compound  space group  theory  volume per atom [A^3/atom]  experiment
La3In  I4/mmm  DFT-r2SCAN  32.5  La3In (Pm-3m): volume 32.88 Å³/atom (diffraction)